First-principles data

Task: estimate the TPSS result for Al₄Zr₂C₅ in R-3m.
Answer: density of states within about 0.4 eV of the Fermi energy 0.171 states/eV per atom

Task: estimate the MACE-MPA-0 (machine-learned potential) result for TiP-type zirconium monophosphide.
Answer: mean atomic volume 18.6 Å^3/atom
When ZrP (Fm-3m) is measured, the volume is 18.30 Å³/atom (diffraction).

Q: What does HSE06@PBE give for α-germanium(IV) nitride?
A: The calculated bandgap energy is 3.68 eV.

Task: estimate the GGA-PBEsol result for BAlNP in R3m.
Answer: lowest optical phonon frequency at Γ (imaginary shown as negative) 194.3 cm-1 and relative permittivity εr (electronic contribution, averaged over directions) 7.305

Task: estimate the GGA-PBEsol result for AlGa3P4 in P-43m (remark: without LO-TO splitting).
Answer: ω_max(Γ) 430 cm-1

Task: estimate the GGA-PBE result for pyrite-type zinc disulfide.
Answer: Hill-averaged Poisson ratio 0.294, aggregate compressional wave velocity VP 5.372 km/s, transverse elastic wave velocity in the polycrystal 2.903 km/s and θD^el 368.2 K

Task: estimate the LDA result for AlW in Cmmm.
Answer: mean atomic volume 14.8 Å^3/atom

Task: estimate the PBE+D3(BJ) result for ordered TlGaS₀.₅Se₁.₅ in P3m1.
Answer: mean atomic volume 26.8 Å^3/atom

Q: What does GGA-PBEsol give for FeCo9 in P-6m2 (+3% uniaxial strain along [1-100])?
A: The density of states within about 0.2 eV of the Fermi energy is 0.941 states/eV per atom, the degree of spin polarisation around EF is -63.28 % and the largest local magnetic moment (spin contribution) is 2.481 μ_B.

Task: estimate the LDA result for Ag₂CuSn in P-6m2 (external pressure of 12 GPa).
Answer: mean atomic volume 15.6 Å^3/atom

Task: estimate the GGA-PBEsol result for TiHf₂NbO₈ in Pmmm.
Answer: calculated bandgap energy 0.00 eV

Task: estimate the GGA-PBEsol result for YScN₂ in C2/m.
Answer: formation energy -1.94 eV atom⁻¹

Task: estimate the GGA-PBE result for a freestanding sheet of iron(II) chloride.
Answer: density of states within about 0.2 eV of the Fermi energy 0.838 states/eV per atom, degree of spin polarisation around EF -100 % and largest local magnetic moment (spin contribution) 3.488 μ_B

Task: estimate the LDA result for CsKMgSe₂ in P-4m2 (external pressure of 4.5 GPa).
Answer: me* 0.38 m0

Q: What does GGA-PBEsol give for WC-type VN in P-6m2 (remark: without LO-TO splitting)?
A: The ω_max(Γ) is 609 cm-1.

Q: What does GGA-PBE give for GaAl₂ in P-3m1 (remark: without LO-TO splitting)?
A: The ω_max(Γ) is 252 cm-1.

Q: What does HSE give for cubic barium titanium oxide (external pressure of 6 GPa)?
A: The calculated Eg^dir is 3.321 eV.
Experimentally, BaTiO3 (Pm-3m) at ambient pressure has a band gap of 3.41 eV (thermal gap from high-temperature equilibrium conductivity (above 600 C), conductivity minimum vs PO2).

Task: estimate the GGA-PBE result for CaHfO₂F₂ in R3m (-1.6% uniaxial strain parallel to [11-20]).
Answer: calculated bandgap energy 5.54 eV

Task: estimate the revPBE result for Sn₂LaTaO₆ in C2/m (remark: doubtful: it includes the strain energy of another functional's geometry).
Answer: formation energy -2.16 eV atom⁻¹

Task: estimate the r²SCAN result for ordered CdS₀.₈Se₀.₂ in Imm2.
Answer: me* 0.14 m0

Task: estimate the GGA-PBEsol result for NbTiN2 in P4/mmm (-2% biaxial strain in the (100) plane).
Answer: calculated bandgap energy 0.00 eV

Q: What does GGA-PBE give for barium aluminum tantalate in P4/mmm?
A: The density ρ is 7.303 g cm⁻³, the average nearest-neighbor distance is 2.148 angstrom, the cell length a is 4.033 angstrom, the c is 8.090 angstrom and the mean distance between the aluminum site and the 6 closest atoms is 2.029 angstrom.

Q: What does EAM (force field) give for PdPtNi2 in Cmmm?
A: The bulk modulus B0 is 198 GPa.

Q: What does LDA give for Co₂MoVP₄ in P-6m2 (+1.5% uniaxial strain parallel to [0001])?
A: The avg. transverse strain εT is -0.501 %.